* InAl3N2As2 (space group P3m1): DFT-r2SCAN lattice parameter a 3.662 Å, c 12.07 Å, calculated density 4.424 g/cm^3, mean nearest-neighbour distance 2.163 Å, shortest bond length from N to its first coordination sphere 1.878 Å, longest center-to-vertex distance in the N coordination polyhedron 2.180 Å
* SnAu2Mg (space group Pm): DFT-r2SCAN lattice parameter a 3.522 Å, unit cell dimension b 4.288 Å, c 5.562 Å, calculated density 11.05 g/cm^3, mean nearest-neighbour distance 2.783 Å, conventional unit-cell parameter β 106.1 degrees
* Au6InSn (space group P-6m2): DFT-r2SCAN (remark: doubtful: two programs disagree under PBEsol) lattice parameter a 5.780 Å, c 5.231 Å
* ordered In0.5Ga0.5S (space group R3m), uniaxially strained by -0.5% along [0001]: r²SCAN+D3(BJ) lattice parameter a 3.721 Å, c 47.58 Å, calculated density 4.342 g/cm^3, mean nearest-neighbour distance 2.428 Å, shortest bond length from Ga to its first coordination sphere 2.369 Å, longest center-to-vertex distance in the Ga coordination polyhedron 2.438 Å
* NaCaLuH6 (space group P-6), -0.5% biaxial strain in the (0001) plane: DFT-r2SCAN lattice parameter a 5.720 Å, c 3.388 Å, calculated density 4.223 g/cm^3, mean nearest-neighbour distance 2.176 Å, shortest bond length from Na to its first coordination sphere 2.213 Å, longest center-to-vertex distance in the Na coordination polyhedron 2.213 Å
* SrBa2S3 (space group P-3m1): DFT-r2SCAN lattice parameter a 4.449 Å, c 10.93 Å, calculated density 4.063 g/cm^3, mean nearest-neighbour distance 3.131 Å
* ScIrGa2 (space group Cmcm), -3% uniaxial strain along [010]: DFT-r2SCAN lattice parameter a 4.202 Å, unit cell dimension b 9.348 Å, c 6.759 Å, calculated density 9.422 g/cm^3, mean nearest-neighbour distance 2.571 Å, shortest bond length from Ga to its first coordination sphere 2.532 Å
* SnCu2Te3 (space group Imm2), -0.8% (001) biaxial strain: DFT-r2SCAN lattice parameter a 4.327 Å, unit cell dimension b 12.88 Å, c 6.139 Å, calculated density 6.101 g/cm^3, mean nearest-neighbour distance 2.604 Å, shortest bond length from Te to its first coordination sphere 2.565 Å [experiment: SnCu2Te3 (Imm2): a = 4.274, b = 12.833 Å (powder XRD, on the paper's own axes); unstrained SnCu2Te3 (cubic, F-43m): density 6.23 g/cm³]
* Bi2Pd8PtNi (space group C2/m), P = 3 GPa: DFT-r2SCAN lattice parameter a 9.289 Å, unit cell dimension b 8.498 Å, c 4.884 Å, calculated density 13.35 g/cm^3, mean nearest-neighbour distance 2.770 Å, shortest bond length from Ni to its first coordination sphere 2.763 Å
* ordered SnS0.4Te0.6 (space group Cm), -1% (001) biaxial strain: DFT-PBEsol lattice parameter a 7.375 Å, unit cell dimension b 4.258 Å, c 17.74 Å, calculated density 6.264 g/cm^3, mean nearest-neighbour distance 2.973 Å, shortest bond length from S to its first coordination sphere 2.880 Å
* ordered In0.5Ga0.5P0.5Sb0.5 (space group R3m), uniaxially strained by +2.4% along [0001]: DFT-r2SCAN lattice parameter a 4.231 Å, c 42.97 Å, calculated density 5.044 g/cm^3, mean nearest-neighbour distance 2.591 Å, shortest bond length from Ga to its first coordination sphere 2.540 Å, longest center-to-vertex distance in the Ga coordination polyhedron 2.705 Å
* MgCN2 (space group R-3m): DFT-r2SCAN lattice parameter a 3.264 Å, c 14.12 Å, calculated density 2.459 g/cm^3, mean nearest-neighbour distance 1.467 Å, shortest bond length from C to its first coordination sphere 1.223 Å, longest center-to-vertex distance in the C coordination polyhedron 1.223 Å [experiment: a = 3.273, c = 14.128 Å (powder X-ray diffraction)]